Simulation summary

ZrSi2 (space group Cmcm) by r2SCAN+D3 -> lattice parameter along the a axis 3.669 angstrom, lattice parameter b 14.742 angstrom, c-axis lattice parameter 3.651 angstrom [experiment: a = 3.698, b = 14.761, c = 3.665 Å (X-ray powder diffraction, on the paper's own axes)]
hexagonal InN by revTPSS -> bulk modulus K 131 GPa [experiment: bulk modulus = 144 GPa (wurtzite, X-ray diffraction)]